ordered Mg0.5Cd0.5SnP2 (I-4, #82) was studied in Boltzmann equation in r²SCAN, where its share of the lattice thermal conductivity that is tunnelling between modes at 300 K by the Boltzmann equation in r2SCAN equals 0.32 %, its ratio of the best direction's lattice thermal conductivity to the worst's at 300 K by the Boltzmann equation in r2SCAN equals 1.02, its lattice thermal conductivity in its worst direction at 300 K by the Boltzmann equation in r2SCAN equals 15.29 W/(m K), its mean width of the phonons, as a share of their frequency, at 300 K by the Boltzmann equation in r2SCAN equals 0.59 % and its mean lattice thermal conductivity in r2SCAN at 300 K equals 15.41 W/(m K).

Within Boltzmann equation in r²SCAN, Cd2BeO3 (Cmc21) is found to have a share of the lattice thermal conductivity that is tunnelling between modes at 300 K by the Boltzmann equation in r2SCAN of 5.32 %, a ratio of the best direction's lattice thermal conductivity to the worst's at 300 K by the Boltzmann equation in r2SCAN of 1.24, a lattice thermal conductivity in its worst direction at 300 K by the Boltzmann equation in r2SCAN of 4.93 W/(m K), a mean width of the phonons, as a share of their frequency, at 300 K by the Boltzmann equation in r2SCAN of 2.52 % and a mean lattice thermal conductivity in r2SCAN at 300 K of 5.54 W/(m K).

ordered CdSnAs0.5P1.5 (C2, #5) was studied in Boltzmann equation in r²SCAN+rVV10, where its share of the lattice thermal conductivity that is tunnelling between modes at 300 K by the Boltzmann equation in r2SCAN equals 0.00 %, its ratio of the best direction's lattice thermal conductivity to the worst's at 300 K by the Boltzmann equation in r2SCAN equals 1.15, its lattice thermal conductivity in its worst direction at 300 K by the Boltzmann equation in r2SCAN equals 11.12 W/(m K), its mean width of the phonons, as a share of their frequency, at 300 K by the Boltzmann equation in r2SCAN equals 0.90 % and its mean lattice thermal conductivity in r2SCAN with dispersion forces at 300 K equals 12.0 W/(m K).

HfW2O8 (hafnium tungstate) (C2/m, #12) was studied in Boltzmann equation in r²SCAN+rVV10, where its share of the lattice thermal conductivity that is tunnelling between modes at 300 K by the Boltzmann equation in r2SCAN equals 9.12 %, its ratio of the best direction's lattice thermal conductivity to the worst's at 300 K by the Boltzmann equation in r2SCAN equals 2.39, its lattice thermal conductivity in its worst direction at 300 K by the Boltzmann equation in r2SCAN equals 1.99 W/(m K), its mean width of the phonons, as a share of their frequency, at 300 K by the Boltzmann equation in r2SCAN equals 3.37 % and its mean lattice thermal conductivity in r2SCAN with dispersion forces at 300 K equals 3.76 W/(m K).

Within Boltzmann equation in r²SCAN, La3Sc2Ga3O12 garnet is found to have a share of the lattice thermal conductivity that is tunnelling between modes at 300 K by the Boltzmann equation in r2SCAN of 12.36 %, a ratio of the best direction's lattice thermal conductivity to the worst's at 300 K by the Boltzmann equation in r2SCAN of 1.00, a lattice thermal conductivity in its worst direction at 300 K by the Boltzmann equation in r2SCAN of 6.62 W/(m K), a mean width of the phonons, as a share of their frequency, at 300 K by the Boltzmann equation in r2SCAN of 1.48 % and a mean lattice thermal conductivity in r2SCAN at 300 K of 6.62 W/(m K).

Within Boltzmann equation in r²SCAN+rVV10, 4H-SnSe2 (P63mc) is found to have a share of the lattice thermal conductivity that is tunnelling between modes at 300 K by the Boltzmann equation in r2SCAN of 1.18 %, a ratio of the best direction's lattice thermal conductivity to the worst's at 300 K by the Boltzmann equation in r2SCAN of 6.61, a lattice thermal conductivity in its worst direction at 300 K by the Boltzmann equation in r2SCAN of 1.48 W/(m K), a mean width of the phonons, as a share of their frequency, at 300 K by the Boltzmann equation in r2SCAN of 1.47 % and a mean lattice thermal conductivity in r2SCAN (with dispersion forces for layers and chains) at 300 K of 7.02 W/(m K).

Within Boltzmann equation in r²SCAN, ordered Cd0.8Zn0.2S (R3m, #160) is found to have a share of the lattice thermal conductivity that is tunnelling between modes at 300 K by the Boltzmann equation in r2SCAN of 1.55 %, a ratio of the best direction's lattice thermal conductivity to the worst's at 300 K by the Boltzmann equation in r2SCAN of 1.12, a lattice thermal conductivity in its worst direction at 300 K by the Boltzmann equation in r2SCAN of 6.96 W/(m K), a mean width of the phonons, as a share of their frequency, at 300 K by the Boltzmann equation in r2SCAN of 1.55 % and a mean lattice thermal conductivity in r2SCAN at 300 K of 7.54 W/(m K).

Within Boltzmann equation in r²SCAN+rVV10, Ga2SiTe (I-42d, #122) is found to have a share of the lattice thermal conductivity that is tunnelling between modes at 300 K by the Boltzmann equation in r2SCAN of 0.82 %, a ratio of the best direction's lattice thermal conductivity to the worst's at 300 K by the Boltzmann equation in r2SCAN of 1.15, a lattice thermal conductivity in its worst direction at 300 K by the Boltzmann equation in r2SCAN of 11.13 W/(m K), a mean width of the phonons, as a share of their frequency, in r2SCAN with dispersion forces at 300 K of 0.6 % and a mean lattice thermal conductivity at 300 K by the Boltzmann equation in r2SCAN of 12.21 W/(m K).

Within Boltzmann equation in r²SCAN, topaz-type Al2GeO4F2 is found to have a share of the lattice thermal conductivity that is tunnelling between modes at 300 K by the Boltzmann equation in r2SCAN of 3.06 %, a ratio of the best direction's lattice thermal conductivity to the worst's at 300 K by the Boltzmann equation in r2SCAN of 1.07, a lattice thermal conductivity in its worst direction at 300 K by the Boltzmann equation in r2SCAN of 20.92 W/(m K), a mean width of the phonons, as a share of their frequency, at 300 K by the Boltzmann equation in r2SCAN of 0.69 % and a mean lattice thermal conductivity in r2SCAN at 300 K of 21.69 W/(m K).

MgZn4Te5 (I-4m2) was studied in Boltzmann equation in r²SCAN+rVV10, where its share of the lattice thermal conductivity that is tunnelling between modes at 300 K by the Boltzmann equation in r2SCAN equals 1.14 %, its ratio of the lattice thermal conductivity in r2SCAN with dispersion forces at 300 K in the best direction to that in the worst equals 1.58, its lattice thermal conductivity in r2SCAN with dispersion forces at 300 K in the worst direction equals 8.64 W/(m K), its mean width of the phonons, as a share of their frequency, in r2SCAN with dispersion forces at 300 K equals 1.1 % and its mean lattice thermal conductivity at 300 K by the Boltzmann equation in r2SCAN equals 11.96 W/(m K).

Within Boltzmann equation in r²SCAN, IrSbTe (P2_13, #198) is found to have a share of the lattice thermal conductivity that is tunnelling between modes at 300 K by the Boltzmann equation in r2SCAN of 0.39 %, a ratio of the best direction's lattice thermal conductivity to the worst's at 300 K by the Boltzmann equation in r2SCAN of 1.00, a lattice thermal conductivity in its worst direction at 300 K by the Boltzmann equation in r2SCAN of 17.75 W/(m K), a mean width of the phonons, as a share of their frequency, at 300 K by the Boltzmann equation in r2SCAN of 0.17 % and a mean lattice thermal conductivity at 300 K by the Boltzmann equation in r2SCAN of 17.75 W/(m K).

BeSiAsP (Cc, #9) was studied in Boltzmann equation in r²SCAN+rVV10, where its share of the lattice thermal conductivity that is tunnelling between modes at 300 K by the Boltzmann equation in r2SCAN equals 0.00 %, its ratio of the best direction's lattice thermal conductivity to the worst's at 300 K by the Boltzmann equation in r2SCAN equals 1.09, its lattice thermal conductivity in its worst direction at 300 K by the Boltzmann equation in r2SCAN equals 76.20 W/(m K), its mean width of the phonons, as a share of their frequency, at 300 K by the Boltzmann equation in r2SCAN equals 0.30 % and its mean lattice thermal conductivity in r2SCAN with dispersion forces at 300 K equals 78.7 W/(m K).

GeS2 (P63mc) was studied in Boltzmann equation in r²SCAN+rVV10, where its share of the lattice thermal conductivity that is tunnelling between modes at 300 K by the Boltzmann equation in r2SCAN equals 1.43 %, its ratio of the best direction's lattice thermal conductivity to the worst's at 300 K by the Boltzmann equation in r2SCAN equals 7.01, its lattice thermal conductivity in its worst direction at 300 K by the Boltzmann equation in r2SCAN equals 1.86 W/(m K), its mean width of the phonons, as a share of their frequency, at 300 K by the Boltzmann equation in r2SCAN equals 2.38 % and its mean lattice thermal conductivity in r2SCAN (with dispersion forces for layers and chains) at 300 K equals 9.34 W/(m K).

Within Boltzmann equation in r²SCAN+rVV10, AlSiTe3 (P-31m, #162) (remark: relaxed again to a volume 8% larger than its try's) is found to have a share of the lattice thermal conductivity that is tunnelling between modes at 300 K by the Boltzmann equation in r2SCAN of 3.30 %, a ratio of the best direction's lattice thermal conductivity to the worst's at 300 K by the Boltzmann equation in r2SCAN of 5.74, a lattice thermal conductivity in r2SCAN with dispersion forces at 300 K in the worst direction of 1.14 W/(m K), a mean width of the phonons, as a share of their frequency, in r2SCAN with dispersion forces at 300 K of 2.0 % and a mean lattice thermal conductivity at 300 K by the Boltzmann equation in r2SCAN of 4.73 W/(m K).

AlTe (P63/mmc) was studied in Boltzmann equation in r²SCAN+rVV10 (remark: relaxed again to a c axis 7% shorter than its try's), where its share of the lattice thermal conductivity that is tunnelling between modes at 300 K by the Boltzmann equation in r2SCAN equals 0.29 %, its ratio of the best direction's lattice thermal conductivity to the worst's at 300 K by the Boltzmann equation in r2SCAN equals 13.76, its lattice thermal conductivity in its worst direction at 300 K by the Boltzmann equation in r2SCAN equals 1.78 W/(m K), its mean width of the phonons, as a share of their frequency, at 300 K by the Boltzmann equation in r2SCAN equals 0.50 % and its mean lattice thermal conductivity at 300 K by the Boltzmann equation in r2SCAN equals 16.89 W/(m K).

Pb2Bi2O2S3 (C2/m, #12) was studied in Boltzmann equation in r²SCAN+rVV10, where its share of the lattice thermal conductivity that is tunnelling between modes at 300 K by the Boltzmann equation in r2SCAN equals 13.20 %, its ratio of the best direction's lattice thermal conductivity to the worst's at 300 K by the Boltzmann equation in r2SCAN equals 3.33, its lattice thermal conductivity in its worst direction at 300 K by the Boltzmann equation in r2SCAN equals 0.86 W/(m K), its mean width of the phonons, as a share of their frequency, at 300 K by the Boltzmann equation in r2SCAN equals 4.19 % and its mean lattice thermal conductivity at 300 K by the Boltzmann equation in r2SCAN equals 1.69 W/(m K).

Within Boltzmann equation in r²SCAN+rVV10, Sr2MnAs2 (Ibam, #72) is found to have a share of the lattice thermal conductivity that is tunnelling between modes at 300 K by the Boltzmann equation in r2SCAN of 5.31 % and a mean width of the phonons, as a share of their frequency, at 300 K by the Boltzmann equation in r2SCAN of 1.49 %.

Within Boltzmann equation in r²SCAN+rVV10, KGe3As3 (Pnma, #62) is found to have a share of the lattice thermal conductivity that is tunnelling between modes at 300 K by the Boltzmann equation in r2SCAN of 4.19 %, a ratio of the best direction's lattice thermal conductivity to the worst's at 300 K by the Boltzmann equation in r2SCAN of 13.08, a lattice thermal conductivity in its worst direction at 300 K by the Boltzmann equation in r2SCAN of 0.42 W/(m K), a mean width of the phonons, as a share of their frequency, at 300 K by the Boltzmann equation in r2SCAN of 1.32 % and a mean lattice thermal conductivity in r2SCAN with dispersion forces at 300 K of 2.4 W/(m K).

Within Boltzmann equation in r²SCAN, CaFe2O4-type strontium yttrium oxide is found to have a share of the lattice thermal conductivity that is tunnelling between modes at 300 K by the Boltzmann equation in r2SCAN of 11.00 %, a ratio of the best direction's lattice thermal conductivity to the worst's at 300 K by the Boltzmann equation in r2SCAN of 2.45, a lattice thermal conductivity in its worst direction at 300 K by the Boltzmann equation in r2SCAN of 2.93 W/(m K), a mean width of the phonons, as a share of their frequency, in r2SCAN at 300 K of 2.4 % and a mean lattice thermal conductivity at 300 K by the Boltzmann equation in r2SCAN of 4.41 W/(m K). When it is measured, the thermal conductivity is 7.6 W/(m K) (polycrystal, 99% dense, 300 K, laser flash with DSC heat capacity).

Li2ZnSnS4 (Pc) was studied in Boltzmann equation in r²SCAN, where its share of the lattice thermal conductivity that is tunnelling between modes at 300 K by the Boltzmann equation in r2SCAN equals 1.62 %, its ratio of the best direction's lattice thermal conductivity to the worst's at 300 K by the Boltzmann equation in r2SCAN equals 1.28, its lattice thermal conductivity in its worst direction at 300 K by the Boltzmann equation in r2SCAN equals 6.91 W/(m K), its mean width of the phonons, as a share of their frequency, at 300 K by the Boltzmann equation in r2SCAN equals 1.21 % and its mean lattice thermal conductivity in r2SCAN at 300 K equals 7.81 W/(m K).

spinel CuInSnS4 (Imma, #74) was studied in Boltzmann equation in r²SCAN, where its share of the lattice thermal conductivity that is tunnelling between modes at 300 K by the Boltzmann equation in r2SCAN equals 5.62 %, its ratio of the best direction's lattice thermal conductivity to the worst's at 300 K by the Boltzmann equation in r2SCAN equals 1.31, its lattice thermal conductivity in its worst direction at 300 K by the Boltzmann equation in r2SCAN equals 3.25 W/(m K), its mean width of the phonons, as a share of their frequency, at 300 K by the Boltzmann equation in r2SCAN equals 2.68 % and its mean lattice thermal conductivity in r2SCAN at 300 K equals 3.84 W/(m K).

Within Boltzmann equation in r²SCAN+rVV10, InS (indium monosulfide) (P6_3/mmc, #194) is found to have a share of the lattice thermal conductivity that is tunnelling between modes at 300 K by the Boltzmann equation in r2SCAN of 0.00 %, a ratio of the best direction's lattice thermal conductivity to the worst's at 300 K by the Boltzmann equation in r2SCAN of 7.17, a lattice thermal conductivity in its worst direction at 300 K by the Boltzmann equation in r2SCAN of 2.20 W/(m K), a mean width of the phonons, as a share of their frequency, at 300 K by the Boltzmann equation in r2SCAN of 0.70 % and a mean lattice thermal conductivity at 300 K by the Boltzmann equation in r2SCAN of 11.23 W/(m K).

Within Boltzmann equation in r²SCAN, BaTiTeO6 (P312, #149) is found to have a share of the lattice thermal conductivity that is tunnelling between modes at 300 K by the Boltzmann equation in r2SCAN of 3.48 %, a ratio of the best direction's lattice thermal conductivity to the worst's at 300 K by the Boltzmann equation in r2SCAN of 1.71, a lattice thermal conductivity in its worst direction at 300 K by the Boltzmann equation in r2SCAN of 3.42 W/(m K), a mean width of the phonons, as a share of their frequency, at 300 K by the Boltzmann equation in r2SCAN of 1.69 % and a mean lattice thermal conductivity in r2SCAN at 300 K of 5.05 W/(m K).

Within Boltzmann equation in r²SCAN+rVV10, Cd2Ge2As3P (C2) is found to have a share of the lattice thermal conductivity that is tunnelling between modes at 300 K by the Boltzmann equation in r2SCAN of 1.00 %, a ratio of the best direction's lattice thermal conductivity to the worst's at 300 K by the Boltzmann equation in r2SCAN of 1.07, a lattice thermal conductivity in its worst direction at 300 K by the Boltzmann equation in r2SCAN of 6.85 W/(m K), a mean width of the phonons, as a share of their frequency, at 300 K by the Boltzmann equation in r2SCAN of 1.20 % and a mean lattice thermal conductivity in r2SCAN with dispersion forces at 300 K of 7.2 W/(m K).